| compound | space group | case | functional | volume [Å³ per atom] | expt. |
|---|---|---|---|---|---|
| SrAu4In | F-43m | - | PET-OMat-S (machine-learned potential) | 22.0 | - |
| Zn2ScSn | P4/mmm | - | rSCAN | 18.3 | - |
| ZrSi2C3 | Imm2 | -1.5% uniaxial strain along [010] | PET-OMAD-S (machine-learned potential) | 12.0 | - |
| ordered Ba0.5Sr0.5ZnSi0.5Ge0.5 | P3m1 | - | r2SCAN+SOC | 25.6 | - |
| LiTlS | P4/nmm | - | vdW-DF2 | 24.5 | - |
| cubic CdF2 | - | - | DFT (LDA) | 12.5 | volume 13.03 Å³/atom (diffraction) |
| ordered In0.5Al0.5As0.25P0.75 | R3m | - | PET-MAD-S 1.6 (machine-learned potential) | 23.6 | - |
| rhombohedral graphite (C) | R-3m | -1% uniaxial strain along [11-20] | GFN1-xTB (tight binding) | 8.5 | unstrained C (R-3m): volume 8.74 Å³/atom (diffraction) |